Q: What does r²SCAN give for AsBi₂TeY₄ (space group P2/m, #10)?
A: The unit-cell parameter a is 7.536 Å, the lattice parameter b is 4.346 Å, the c is 7.555 Å, the mass density is 6.942 g/cm^3, the average nearest-neighbor distance is 3.026 Å and the avg. distance from Y to its 6 NNs is 3.081 Å.

Q: What does r²SCAN give for a substitutional phosphorus impurity at the selenium site (P_Se) (next to 2 Ca and 4 La) in CaLa₃Se₄ (space group Cmmm, #65) (substituted fraction x = 1/16)?
A: The unit-cell parameter a is 8.610 Å, the lattice parameter b is 12.12 Å, the c is 4.277 Å, the ⟨d_NN⟩ (dopant site, 6-fold coordination) is 2.937 Å and the change in cell volume per atom is -0.044 %.

Q: What does r²SCAN give for a substitutional germanium impurity at the silicon site (Ge_Si) in CuPt₂Si₂Sr (space group P3̄m1, #164) (substituted fraction x = 1/8)?
A: The unit-cell parameter a is 4.172 Å, the c is 7.280 Å, the ⟨d_NN⟩ (dopant site, 7-fold coordination) is 2.675 Å and the change in cell volume per atom is 0.588 %.

Task: estimate the r²SCAN result for a substitutional chlorine impurity at the sulfur site (Cl_S) in RhSSb (space group P2₁3, #198) (doped with 12.5% chlorine).
Answer: unit-cell parameter a 6.094 Å, ⟨d_NN⟩ (dopant site, 4-fold coordination) 2.585 Å and change in cell volume per atom 1.370 %

Q: What does r²SCAN give for a substitutional zinc impurity at the copper site (Zn_Cu) (site 1 of 2) in Cu₂MnPt (space group I4̄m2, #119) (substituted fraction x = 1/16)?
A: The unit-cell parameter a is 3.797 Å, the c is 7.350 Å, the ⟨d_NN⟩ (dopant site, 12-fold coordination) is 2.672 Å and the change in cell volume per atom is 0.538 %.

Q: What does r²SCAN give for As₂CuHf₆ (space group P6̄2m, #189)?
A: The unit-cell parameter a is 7.363 Å, the c is 3.629 Å, the mass density is 12.52 g/cm^3, the average nearest-neighbor distance is 2.731 Å and the minimum interatomic distance is 2.584 Å.

Q: What does r²SCAN give for a substitutional cadmium impurity at the gold site (Cd_Au) in As₂AuCuK₄ (space group C2/m, #12) (substituted fraction x = 1/4)?
A: The unit-cell parameter a is 7.777 Å, the lattice parameter b is 10.00 Å, the c is 5.907 Å and the change in cell volume per atom is 1.009 %.

Task: estimate the r²SCAN result for a substitutional magnesium impurity at the gold site (Mg_Au) (site 3 of 3) in AgAu₄Ba₂Sb₃ (space group C222, #21) (substituted fraction x = 1/12).
Answer: unit-cell parameter a 6.870 Å, lattice parameter b 6.918 Å, c 11.05 Å, ⟨d_NN⟩ (dopant site, 5-fold coordination) 2.795 Å and change in cell volume per atom 0.876 %

Task: estimate the r²SCAN result for calcium tellurate (space group P2/c, #13).
Answer: unit-cell parameter a 5.187 Å, lattice parameter b 5.835 Å and c 5.226 Å

Q: What does r²SCAN give for a substitutional aluminum impurity at the zinc site (Al_Zn) (site 4 of 5) in CdO₆Zn₅ (space group Pm, #6) (substituted fraction x = 1/10)?
A: The unit-cell parameter a is 5.724 Å, the lattice parameter b is 3.249 Å, the c is 7.990 Å, the ⟨d_NN⟩ (dopant site, 4-fold coordination) is 1.789 Å and the change in cell volume per atom is -0.560 %.

Task: estimate the r²SCAN result for a substitutional germanium impurity at the arsenic site (Ge_As) in AsCu₃Te₄ (space group I4̄2m, #121) (substituted fraction x = 1/4).
Answer: unit-cell parameter a 5.969 Å, c 11.86 Å, ⟨d_NN⟩ (dopant site, 4-fold coordination) 2.644 Å and change in cell volume per atom -0.409 %

Task: estimate the r2SCAN+D3(BJ) result for a substitutional bismuth impurity at the tin site (Bi_Sn) (site 1 of 4) in ordered SnS₀.₇₅Se₀.₂₅Te (space group P3m1, #156) (substituted fraction x = 1/12).
Answer: unit-cell parameter a 3.915 Å, c 25.52 Å, ⟨d_NN⟩ (dopant site, 6-fold coordination) 2.969 Å and change in cell volume per atom 1.290 %

Task: estimate the r²SCAN result for a substitutional zirconium impurity at the titanium site (Zr_Ti) in MgNbTi₂ (space group P4/mmm, #123) (substituted fraction x = 1/16).
Answer: unit-cell parameter a 3.322 Å, c 6.816 Å, ⟨d_NN⟩ (dopant site, 13-fold coordination) 3.088 Å and change in cell volume per atom 1.000 %

Task: estimate the r²SCAN result for a substitutional platinum impurity at the nickel site (Pt_Ni) in Fe₂Hf₃Ni (space group P4/mmm, #123) (substituted fraction x = 1/4).
Answer: unit-cell parameter a 3.125 Å, c 9.606 Å, ⟨d_NN⟩ (dopant site, 8-fold coordination) 2.795 Å and change in cell volume per atom 1.429 %

Task: estimate the GGA-PBEsol result for Ag₃F₈V (space group C222, #21).
Answer: unit-cell parameter a 5.614 Å, lattice parameter b 10.79 Å and c 7.092 Å

Q: What does r²SCAN give for a substitutional palladium impurity at the silver site (Pd_Ag) in stannite AZTS (substituted fraction x = 1/8)?
A: The unit-cell parameter a is 5.472 Å, the c is 12.12 Å, the ⟨d_NN⟩ (dopant site, 4-fold coordination) is 2.413 Å and the change in cell volume per atom is -1.059 %.

Task: estimate the HSE result for O₁₂ReSc₆ (space group R3̄, #148).
Answer: unit-cell parameter a 9.235 Å and c 8.691 Å
As measured, it has a = 9.248, c = 8.72 Å (single crystal, single-crystal X-ray diffraction).

Task: estimate the r²SCAN result for La2PdO2 (space group I4/mmm).
Answer: unit-cell parameter a 3.999 Å, c 12.92 Å, mass density 6.689 g/cm^3, average nearest-neighbor distance 2.578 Å and minimum interatomic distance 2.360 Å

Q: What does r²SCAN give for Te substituting for Si in CdSiP2 (space group I-42d) (1 in 10)?
A: The unit-cell parameter a is 5.718 Å, the c is 10.71 Å, the ⟨d_NN⟩ (dopant site, 4-fold coordination) is 2.657 Å and the change in cell volume per atom is 3.030 %.

Q: What does r²SCAN give for Ir₅Mo (space group C2/m, #12)?
A: The unit-cell parameter a is 8.651 Å, the lattice parameter b is 3.853 Å, the c is 5.454 Å, the mass density is 20.37 g/cm^3, the average nearest-neighbor distance is 2.695 Å and the lattice parameter β (conventional cell) is 108.5 deg.

Task: estimate the GGA-PBEsol result for Ga substituting for Si in Ca5AuSi2 (space group Fmmm) (1 in 8).
Answer: unit-cell parameter a 10.64 Å, lattice parameter b 10.71 Å, c 14.88 Å, mean distance between the dopant and the closest atom 2.458 Å and change in cell volume per atom 0.544 %

Task: estimate the r²SCAN result for L10 AuCu (space group P4/mmm, #123) (remark: doubtful: the k-mesh, or the interpolation on it, may be too coarse).
Answer: unit-cell parameter a 2.876 Å and c 3.514 Å
Measurements on it find a = 2.8, c = 3.67 Å (X-ray diffraction).

Task: estimate the r²SCAN result for a substitutional copper impurity at the nickel site (Cu_Ni) in Mo₄Ni₃ (space group P6/mmm, #191) (doped with 16.7% copper).
Answer: unit-cell parameter a 4.743 Å, c 4.802 Å, ⟨d_NN⟩ (dopant site, 4-fold coordination) 2.368 Å and change in cell volume per atom 0.625 %

Q: What does r²SCAN give for MgZn2S2Se (space group Imm2)?
A: The unit-cell parameter a is 3.924 Å, the lattice parameter b is 3.943 Å and the c is 16.78 Å.

Q: What does r²SCAN give for C14 Laves phase ScTc₂?
A: The unit-cell parameter a is 5.217 Å and the c is 8.542 Å.
Measurements on it find a = 5.223, c = 8.571 Å (MgZn2 type (C14)).

Q: What does r²SCAN give for Al₂SiTe (space group I4̄2d, #122)?
A: The unit-cell parameter a is 5.963 Å and the c is 11.90 Å.

Q: What does r²SCAN give for a substitutional nitrogen impurity at the boron site (N_B) (next to 1 B and 2 C) in B₂CY (space group Pbam, #55) (substituted fraction x = 1/16)?
A: The unit-cell parameter a is 6.692 Å, the lattice parameter b is 6.766 Å, the c is 3.771 Å, the ⟨d_NN⟩ (dopant site, 3-fold coordination) is 1.610 Å and the change in cell volume per atom is -0.803 %.

Task: estimate the r²SCAN result for a substitutional nickel impurity at the ruthenium site (Ni_Ru) in Ga₃Mg₃Ru₂ (space group P6̄2m, #189) (substituted fraction x = 1/6).
Answer: unit-cell parameter a 7.091 Å, c 2.967 Å, ⟨d_NN⟩ (dopant site, 11-fold coordination) 2.684 Å and change in cell volume per atom -1.077 %

Task: estimate the r²SCAN result for a substitutional scandium impurity at the magnesium site (Sc_Mg) in F₆MgNaRb₂ (space group Fm3̄m, #225) (substituted fraction x = 1/4).
Answer: unit-cell parameter a 8.472 Å, ⟨d_NN⟩ (dopant site, 6-fold coordination) 2.016 Å and change in cell volume per atom 1.335 %

Task: estimate the HSE result for a substitutional iodine impurity at the selenium site (I_Se) (site 1 of 3) in Cs₂GeSe₃ (space group C2/m, #12) (substituted fraction x = 1/18).
Answer: unit-cell parameter a 14.65 Å, lattice parameter b 7.568 Å, c 10.69 Å, ⟨d_NN⟩ (dopant site, 2-fold coordination) 2.931 Å and change in cell volume per atom 2.001 %

Task: estimate the r²SCAN result for Ir₃Pt (space group C2/m, #12).
Answer: unit-cell parameter a 4.742 Å, lattice parameter b 2.738 Å and c 9.057 Å

Q: What does r²SCAN give for Zn substituting for Al (site 1 of 5) in Sr2AuAl7 (space group P4mm) (1 in 28)?
A: The unit-cell parameter a is 4.339 Å, the c is 11.48 Å, the ⟨d_NN⟩ (dopant site, 5-fold coordination) is 2.658 Å and the change in cell volume per atom is -0.381 %.